First-principles data

1. Sn$_2$HfSiO$_6$ (space group No. 146): r2SCAN+rVV10 volume 15 Å³ per atom
2. Hf$_3$Pd$_2$Sn$_3$ (space group No. 189): PET-MAD-S 1.6 (machine-learned potential) volume 20 Å³ per atom
3. SnAg3Au3In5 (space group P3m1): r2SCAN meta-GGA (remark: doubtful: the k-mesh, or the interpolation on it, may be too coarse) lattice constant a 5.717 Å, lattice constant c 9.630 Å
4. HfAu2 (space group I4/mmm): DFT-LDA density of states within about 0.2 eV of the Fermi level 0.506 states/eV per atom, mean Fermi velocity 3.060 10⁵ m/s
5. BaLaNiSbO$_6$ (space group No. 8), same cell size and shape as BaLaNiBiO$_6$: GAM largest spin moment on one atom 1.534 μB
6. ZrAgGe$_2$ (space group No. 129): DFT (PBEsol) volume 18 Å³ per atom
7. Zr$_3$NbGa$_2$C$_2$ (space group No. 187): DFT (PBEsol) density of states within about 0.4 eV of the Fermi level 0.380 states/eV per atom, energy relative to the P3m1 order 0.057 meV/atom
8. Ta$_6$Te (space group No. 15): HISS calculated band gap 0.0 eV
9. Co$_2$Ag$_2$Ir$_3$ (space group No. 8): HISS magnetic moment 0.9 μB per atom
10. Cu$_8$SnGe (space group No. 89), +1% [110] uniaxial strain: r2SCAN meta-GGA mean transverse strain -0.325 %
11. C2H6Cd (space group P21/c): rVV10 volume 10 Å³ per atom; vs experiment: volume = 11.16 Å³/atom (150 K, diffraction)
12. hcp Ni (space group P63/mmc): PBEsol+DMFT largest lasting moment of a d shell in the paramagnet 0.334 μB, largest instantaneous moment of a d shell 1.042 μB, mass enhancement of the quasiparticles 2.316
13. MoRuGe (space group No. 187): DFT-LDA formation energy -0.2 eV per atom
14. KCNS (space group Pbcm), +3% uniaxial strain along [100], other dimensions held: DFT (PBEsol) mean distance to the nearest neighbour 1.737 Å, shortest distance from N to its first shell of neighbours 1.193 Å, longest distance from N to its first shell of neighbours 1.193 Å
15. Mo$_4$W$_5$ (space group No. 12): LDA (VWN) density of states within about 0.2 eV of the Fermi level 0.549 states/eV per atom
16. Fe$_6$Ga$_2$N (space group No. 123), under biaxial strain of +2.4% in the (001) plane: r2SCAN meta-GGA (remark: doubtful) volume 12 Å³ per atom
17. hexagonal BN, -3.6% [1-100] uniaxial strain: HSE06@PBE calculated smallest direct gap 4.902 eV; vs experiment: BN (hexagonal (layered), P63/mmc): smallest direct gap = 6.42 eV (film, 300 K, photocurrent excitation spectroscopy)
18. SeO2 (space group Pmc21), +2% biaxial strain in the (010) plane, other dimensions held: HSE06+BSE binding energy of the lowest direct exciton 1.167 eV, energy of the lowest bright exciton 4.111 eV, onset of strong absorption (10 per μm) 3.957 eV, reflectance at 589 nm 12.81 %, refractive index at 589 nm 2.115; vs experiment: unstrained SeO2 (P42/mbc): refractive index = 1.76 (at 589 nm)
19. ZrIrAl (space group P-62m): r2SCAN+SOC formation energy -1.0 eV per atom
20. CsHS (space group No. 11): r2SCAN meta-GGA volume 31 Å³ per atom
21. Zr$_3$Bi$_2$Sb (space group No. 63), -3% [010] uniaxial strain: HSE06 hybrid DFT volume 24 Å³ per atom
22. CaAg$_2$Ge$_2$ (space group No. 139): r2SCAN meta-GGA lattice constant a 4.317 Å, lattice constant c 10.93 Å, density 6.541 g/cm³, mean distance to the nearest neighbour 2.673 Å, shortest distance from Ca to its first shell of neighbours 3.279 Å, longest distance from Ca to its first shell of neighbours 3.482 Å; vs experiment: a = 4.33, c = 10.93 Å (ThCr2Si2 type)
23. InB$_3$AsPSb$_2$ (space group No. 24): MACE-MPA-0 (machine-learned potential) (remark: without LO-TO splitting) highest zone-center phonon 485 cm⁻¹
24. Hf$_2$NbMo$_3$ (space group No. 166), under biaxial strain of -1% in the (0001) plane: r2SCAN meta-GGA strain normal to the (0001) plane 0.950 %